| formula | symmetry | functional | formation energy [eV per atom] | observed |
|---|---|---|---|---|
| trigonal Mn₂Ga₃ | P-3m1, No. 164 | DFT-r2SCAN | -0.15 | - |
| trigonal Y₂O₂S | - | r²SCAN0 | -3.59 | - |
| B2 SrO | - | PBE0 | -2.38 | SrO (Fm-3m): formation enthalpy -592 kJ/mol (298 K, Kubaschewski thermochemical tables) |
| rhombohedral PbInO₂ | R-3m, No. 166 | DFT-r2SCAN | -1.39 | - |
| DyAuIn | P-62m | DFT-PBEsol | -0.81 | - |
| Ac3Zn2Si4 | C2/m | r²SCAN+rVV10 | -0.69 | - |
| monoclinic Sn₃GeO₅ | P2₁, No. 4 | r²SCANh | -1.45 | - |
| rhombohedral Ge₈Te₇Se | R3m, No. 160 | r²SCAN+rVV10 | -0.05 | - |
| tetragonal CeGeSi | I4₁md, No. 109 | DFT-r2SCAN | -0.64 | - |
| trigonal CaAlGe₂ | P-3m1, No. 164 | DFT-r2SCAN | -0.50 | - |
| rhombohedral Be₃Si₉B₃₆C | R3m, No. 160 | DFT-r2SCAN | -0.06 | - |
| monoclinic Li₄GaSbO₆ | C2, No. 5 | DFT-r2SCAN | -2.09 | - |
| trigonal TiTaN | P3m1, No. 156 | DFT-r2SCAN | -1.27 | - |
| spinel ZnIn2O4 | Fd-3m | DFT-r2SCAN | -1.76 | - |
| monoclinic CaFeSi₂O₆ | C2/c, No. 15 | r²SCAN+U | -2.93 | formation enthalpy -678.9 kcal/mol, or -2.944 eV/atom (hedenbergite) |
| tetragonal HfGe₂O₆ | P4₂/mnm, No. 136 | DFT-HSE06 | -2.25 | - |